Calculated properties

We ran mBJ on PbBiFeTiO6 [Imm2] and found that its computed band gap is 1.89 eV.
When tetragonal Cd₂ZnSe₃ [I4̄m2] (-3% biaxial strain parallel to (001)) is calculated with PBE+D3, the computed band gap is 0.56 eV. In experiments on unstrained Cd2ZnSe3 (alloy, P63mc), the band gap is 1.99 eV (295 K, photoluminescence).
We ran mBJ on ScInO2Se [P2/m] (at 20 GPa) and found that its computed band gap is 0.37 eV.
When orthorhombic SnGa₂O₄ [Ama2] ([001], [100] shear strain component = +6.75%) is calculated with HSE06@PBE, the computed band gap is 4.04 eV.
We ran r²SCAN on hexagonal RhCo [P6̄m2] (+1.5% biaxial strain parallel to (112̄0)) and found that its computed band gap is 0.00 eV.
We ran LDA (VWN) on hexagonal Al₂SeS [P6̄m2] and found that its computed band gap is 1.10 eV.
We ran r²SCAN on Fe3Co4PtPd4 [Pmm2] (-1.5% biaxial strain in the (010) plane) and found that its computed band gap is 0.00 eV.
When β-tin nitride [P6₃/m] is calculated with HSE06@PBE, the computed band gap is 1.30 eV. When Sn3N4 (Fd-3m) is measured, the band gap is 1.6 eV (powder, soft X-ray absorption and emission spectroscopy).
When rhombohedral In₆GaAs₇ [R3m] (+1% biaxial strain parallel to (0001)) is calculated with LDA (remark: doubtful: the gap is so narrow that the bands may be crossed or inverted), the computed band gap is 0.04 eV.
We ran HSE06@PBE on cubic B₄SbP₃ [P4̄3m] (+3% biaxial strain parallel to (110)) and found that its computed band gap is 1.30 eV.
We ran HSE03 on an ultrathin sheet of BiAsSe₂Te (biaxially strained in plane by +2%) and found that its computed band gap is 1.06 eV.
When orthorhombic Sn₂AsBr [Pmn2₁] (-1% biaxial strain parallel to (010)) is calculated with LDA (remark: doubtful: the gap is so narrow that the bands may be crossed or inverted), the computed band gap is 0.09 eV.